When Cu12OsO4(PO4)3 [Cm] is calculated with r²SCANh, the calculated VBM–CBM gap is 1.20 eV.

When tetragonal ordered PbSe0.75S0.25 [P4/mmm, No. 123] is calculated with HSE06 with spin-orbit coupling, the calculated VBM–CBM gap is 0.11 eV.

When tetragonal Sr2GaTaO6 (strontium gallium tantalate) [I4/m, No. 87] is calculated with HSE, the calculated VBM–CBM gap is 5.73 eV.

When tetragonal Bi15GaV16O64 [I-4m2, No. 119] is calculated with HSE, the calculated VBM–CBM gap is 3.70 eV.

When monoclinic Mg4Ga8Sn4AsN15 [Cm, No. 8] is calculated with r²SCANh, the calculated VBM–CBM gap is 1.22 eV.

When tetragonal AgBSe2 [I-42d, No. 122] is calculated with HSE, the calculated VBM–CBM gap is 2.56 eV.

We ran HSE on Ni2Te4Br [Cmcm] and found that its calculated VBM–CBM gap is 0.00 eV.

When tetragonal LaAg4Cd8 [I4/mmm, No. 139] is calculated with r²SCAN+rVV10, the calculated VBM–CBM gap is 0.00 eV.

When Ca5Cr3O12 [Pnma] is calculated with HSE, the calculated VBM–CBM gap is 0.00 eV.

When AlAs (aluminum arsenide) is calculated with r²SCAN+D4, the calculated VBM–CBM gap is 1.80 eV. In experiments on it, the band gap is 2.15 eV (zinc blende, 300 K, indirect).

When rhombohedral Hf4AuC2N [R-3m, No. 166] is calculated with r²SCAN, the calculated VBM–CBM gap is 0.00 eV.

When HgC4N2H4Br2 [C2/m] is calculated with HSE, the calculated VBM–CBM gap is 3.14 eV.

We ran HSE on orthorhombic Cd2Sb2O7 (cadmium pyroantimonate) [Imma, No. 74] and found that its calculated VBM–CBM gap is 2.53 eV.

We ran DD-r²SCANH with spin-orbit coupling on Ca2PbO4 [Pbam] and found that its calculated VBM–CBM gap is 3.57 eV. When it is measured, the optical gap is 2.94 eV (from a Tauc plot, at an unstated temperature, by diffuse reflectance, on a powder).

When monoclinic ordered Cd0.25Zn1.75Ta2O7 [C2, No. 5] is calculated with r²SCANh, the calculated VBM–CBM gap is 4.71 eV.

We ran DD-r²SCANH with spin-orbit coupling on orthorhombic AgAlTeSe [I2_12_12_1, No. 24] and found that its calculated VBM–CBM gap is 2.26 eV.